Compound & Symmetry & Case & Functional & Result & experiment \\
\hline
tetragonal NbV$_3$Cr$_2$Co$_2$ & I4mm & - & DFT-PBEsol & mixing enthalpy with respect to P4/mmm V$_2$CrCo and P4/mmm Nb$_2$CrCo 28.10 meV/atom; Poisson's ratio ν$_H$ in the Hill approximation 0.363; longitudinal sound speed in the polycrystalline material 6.311 km/s; polycrystalline transverse sound velocity 2.924 km/s; Debye temperature Θ$_D$ from the average sound velocity 424.4 K & - \\
monoclinic CaZrSi$_2$O$_7$ & C2 & Al$_{\mathrm{Si}}$, 1 out of 6 & DFT-HSE06 & computed largest energy gap near the Fermi level 4.739 eV; computed energy separation between the highest filled and lowest empty states 1.772 eV; cell spin magnetic moment 1 Bohr magnetons; maximum atom-resolved spin moment 0.670 Bohr magnetons & - \\
monoclinic calcium pyrovanadate (Ca$_2$V$_2$O$_7$) & C2/m & - & DFT (LDA) & formation enthalpy -3.03 eV atom⁻¹ & Ca2V2O7 (P-1): formation enthalpy -3083 kJ/mol, or -2.905 eV/atom (298 K, Kubaschewski's thermochemical tables) \\
trigonal CdHgSeTe & P3m1 & Sb$_{\mathrm{Se}}$ (site 1 of 3), 1 out of 9 & DFT-PBEsol & computed energy separation between the highest filled and lowest empty states 0.000 eV & - \\